formula; space group; system; theory; result; experiment
rhombohedral PbGeO3 (lead metagermanate); R-3, No. 148; -; r²SCAN; "m_h* along the heaviest direction 1.30 m₀; separation ΔE between the top valence band and the next lower band at the hole band edge 0.93 eV; smallest vertical gap to the next band up among states near the conduction band edge 0.69 eV; minimum VB1–VB2 splitting over states near the VBM 0.76 eV"; -
trigonal SrCd2As2; P-3m1, No. 164; temperature: 300, grain: 50; Boltzmann equation in r2SCAN; "Tr(κ_L)/3 at 300 K from DFT (r2SCAN) and the Boltzmann transport equation 2.89 W/(m·K); smallest principal value of the lattice thermal conductivity tensor at 300 K from the Boltzmann transport equation with r²SCAN 2.38 W/(m·K); max/min LTC anisotropy at 300 K (DFT-r2SCAN + BTE) 1.32; average relative linewidth ⟨Γ/ω⟩ at 300 K from the r2SCAN phonon Boltzmann equation 3.1 %; relative coherence contribution to the lattice thermal conductivity at 300 K (BTE, r2SCAN) 3 %; κ_L (r2SCAN, T = 300 K, grain size 50 nm) 1.5 W/(m·K)"; -
cubic NaBaAu4; F-43m, No. 216; -; r²SCAN; computed energy band gap 0.00 eV; -
trigonal ZnCl2 (zinc dichloride); P3_121, No. 152; -; GGA-PBEsol; computed E_g (direct) 3.94 eV; -
cubic LiPdH3; Pm-3m, No. 221; -; r²SCAN; enthalpy of formation -0.30 eV/atom; -
Heusler YCu2In; -; -; r²SCAN; atomic volume 17.9 Å³ per atom; volume 17.98 Å³/atom (diffraction)
orthorhombic ZnSe2S; Ama2, No. 40; -; r2SCAN, of the electrons alone; "n 2.696; birefringence magnitude 0.608"; -
orthorhombic ordered Hf0.5Ti0.5Si; Amm2, No. 38; -; r²SCAN; atomic volume 15.9 Å³ per atom; -